Simulation summary

formula & space group & system & method & remark & result & experiment \\
\hline
Ir$_{2}$RhNiAl$_{4}$ intermetallic & P4mm & +2.25% biaxial strain in the (001) plane, other dimensions held & r2SCAN+rVV10 & - & density of states within about 0.2 eV of the Fermi energy 0.382 states/eV per atom & - \\
SiZrO$_{4}$ & I$\bar{4}$m2 & -3.6% biaxial strain in the (001) plane & rigid-ion Morse (force field) & doubtful: it relaxed to a cell whose proportions differ from the given one's by over 8% & volume 11 Å^3/atom & unstrained SiZrO4 (I41/amd): volume = 10.91 Å³/atom (diffraction) \\
bismuth orthoniobate & Cmmm & - & vdW-DF-cx & - & calculated energy band gap 1.5 eV & BiNbO4 (phase not stated): band gap = 2.6 eV \\
TiMoN & P3m1 & - & GGA-PBE & - & density of states within about 0.2 eV of the Fermi energy 0.403 states/eV per atom; mean magnitude of the group velocity on the Fermi surface 4.921 10⁵ m/s & - \\
MgSn$_{3}$ intermetallic & Cmmm & - & GGA-PBEsol & - & volume 25 Å^3/atom & - \\
TiNbCuAl5 & P4/mmm & +2% biaxial strain in the (001) plane & PET-MAD-S 1.6 (machine-learned potential) & - & volume 16 Å^3/atom & - \\
LiBaP & P-62m & +2.4% biaxial strain in the (0001) plane, other dimensions held & GGA-PBEsol & doubtful & static dielectric constant ε$_{0}$ 29 & - \\
ordered InSe$_{0.75}$S$_{0.25}$ & P3m1 & -2% biaxial strain in the (0001) plane & PBE+D3(BJ) & - & E$_{strain}$ 5.954 meV/atom; mean biaxial stress (tension positive) -1.692 GPa & - \\
BiAs$_{3}$Se$_{2}$Te$_{4}$ & - & atomically thin sheet & GGA-PBE & without LO-TO splitting & maximum zone-center phonon frequency (no LO-TO splitting) 202 1/cm & - \\
W$_{3}$SeO$_{12}$ & Pmm2 & - & HSE06@PBE & - & calculated minimum direct band gap 2.512 eV & - \\
Mg2C & Fm-3m & - & DFT-LDA & - & calculated minimum direct band gap 1.789 eV & - \\
ordered Si$_{0.5}$Sn$_{0.5}$ & P$\bar{6}$m2 & - & PET-OMAD-S (machine-learned potential) & - & modulus of rigidity (Hill average) 29.65 GPa; E$_{VRH}$ 75.82 GPa; C11 97.80 GPa; C12 43.25 GPa; C13 28.02 GPa; C33 119.3 GPa & - \\